With DFT (PBE), we obtain for Al$_2$CoIr (space group Fm$\bar{3}$m) (remark: doubtful: it includes the strain energy of another functional's geometry) a ΔH$_f$ of -0.7 eV/atom.
Calculations on ordered Hf$_{0.25}$Zr$_{0.75}$O$_2$ (space group Amm2) with DFT (r2SCAN) yield an average ε$_∞$ of 4.988 and a n$_∞$ (orientational average) of 2.233.
With PET-OMat-S (machine-learned potential), we obtain for AlCo$_2$Ir (space group Immm) a min. optical phonon freq. at Γ (imag. as negative) of 46.14 cm-1.
Calculations on a (110) film of InP (about 13 Å thick) with GLLB-SC yield a calculated minimum direct energy gap of 1.944 eV.
As measured, SiC (phase not stated) has a mean surface energy of 2.8 J/m² (ceramic). Calculations on the (100) facet of SiC (silicon carbide) (space group C2/m) (14.9 Å thick film) with non-SCC DFTB (tight binding) yield a surface energy γ of 0.9 J m-2.
Calculations on PdCs$_2$C$_2$(11$\bar{2}$0) surface (space group P$\bar{3}$m1) (8.6 Å thick film) with HSE06@PBE yield a calculated E$_g$ of 1.9 eV.
With DFT-LDA, we obtain for the (100) surface of TiNiSi2 (space group Pmmn) (5.8 Å film) a vacuum work function of 4.8 eV.
With PET-OMat-S (machine-learned potential), we obtain for ordered Al$_{0.75}$Ga$_{0.25}$Sb (space group P$\bar{4}$3m) an atomic volume of 30 Å^3/atom.
With PW91, we obtain for the (001) facet of TiN (titanium nitride) (8.4 Å thick film) (remark: doubtful: it includes the strain energy of another functional's geometry) a surface energy γ of 1.3 J m-2.
With PBE+D3(BJ), we obtain for a nanosheet of 3R-tantalum disulfide (N = 2 layers) a cleaving energy of 0.6 J m-2.
Calculations on a nanosheet of Ge$_2$PBr with DFT (r2SCAN) yield an ionization potential of 5.5 eV.
Calculations on a 2D sheet of Sb2SSeTe (space group R3m) (1 layer) with PBE+D3(BJ) yield a ΔH$_f$ of -0.1 eV/atom.
Calculations on a nanosheet of brucite MgH$_2$O$_2$ (space group P$\bar{3}$m1) (N = 5 layers) with r²SCAN+D4 yield an electron affinity (EA) of 0.6 eV.
With DFT (PBE), we obtain for a neutral O vacancy (next to 1 W) in MoWO6 (space group P4mm) (32-atom cell, from the pure elements) (remark: doubtful: it includes the strain energy of another functional's geometry) an energy of formation of 3.0 eV.
Calculations on the neutral Ti vacancy (site 1 of 3) in AlTi$_3$O$_6$ (space group R3) (vs. pure elements, 40 atoms/cell) with DFT (PBEsol) yield an energy of formation of 1.9 eV.
Calculations on wurtzite magnesium telluride(10$\bar{1}$0) surface (11.9 Å thick film) with PBEsol+D3 yield an electron affinity (EA) of 3.4 eV.
With HSE06@PBE, we obtain for the (110) surface of Cs2MoTlF6 (space group Fm-3m) (13.5 Å film) a net magnetization of 0.3 μ_B/atom.
Calculations on a (110)-oriented slab of PdCo$_2$ (approximately 7 Å thick, {100} in cubic notation, with silver replacing the outermost palladium) with rVV10 yield a vacuum work function of 4.9 eV.
With DFT (PBEsol), we obtain for TiZrHfGeO$_8$ (space group P2) (remark: doubtful) a hole effective mass (harmonic mean over directions) of 2.158 m_e.
With DFT (r2SCAN), we obtain for ordered Hf$_{0.8}$Ti$_{0.2}$C (space group R$\bar{3}$m) a unit-cell parameter a of 3.245 Å and a lattice parameter c of 39.61 Å.
Measurements on bulk SiO2 (P42/mnm) find an optical gap of 8.75 eV (single crystal, 290 K, optical absorption threshold). With HSE06@PBE, we obtain for the (0001) surface of α-quartz SiO2 (space group P3221) (7.4 Å film) a calculated minimum direct energy gap of 5.437 eV.
Calculations on the (100) surface of rutile-type PdF2 (space group P42/mnm) (12.0 Å film) with DFT (PBEsol) yield a vacuum work function of 6.7 eV.
Measurements on RuLa2LiO6 (P21/c) find a volume of 12.20 Å³/atom (diffraction). Calculations on RuLa$_2$LiO$_6$ (space group P2$_1$/c) with DFT (PBE) (remark: not the ground state) yield an atomic volume of 13 Å^3/atom.
Calculations on AuCoSi$_2$ (space group Pmc2$_1$) with DFT (PBE) yield an atomic volume of 14 Å^3/atom.